Simulation summary

r2SCAN0 run on monoclinic gallium telluride (space group C2/m) finished: volume = 32 Å³/atom; vs experiment: volume 29.94 Å³/atom (diffraction)
revPBE run on AlB2-type zirconium diboride (space group P6/mmm) finished: volume = 10 Å³/atom; vs experiment: volume 10.18 Å³/atom (diffraction)
B3LYP run on YNiC2 (space group Amm2) finished: volume = 12 Å³/atom
optB86b-vdW run on Ca10Ge16B6O51 (space group Pba2) finished: volume = 11 Å³/atom